How well do first-principles methods describe C2H6AlF4N5 (Fdd2)?

### Volume
| source | value | notes |
|---|---|---|
| r²SCAN+rVV10 | 9.15 Å³/atom | calculated |
| expt. | 9.29 Å³/atom | 293 K, diffraction |